CsGe (P-43n): theory against experiment

Volume
- calculated, r2SCAN: 40.71 Å³/atom
- expt.: 39.77 Å³/atom (296 K, diffraction)

Density
- calculated, r2SCAN: 4.19 g/cm³
- expt.: 4.28 g/cm³ (cubic)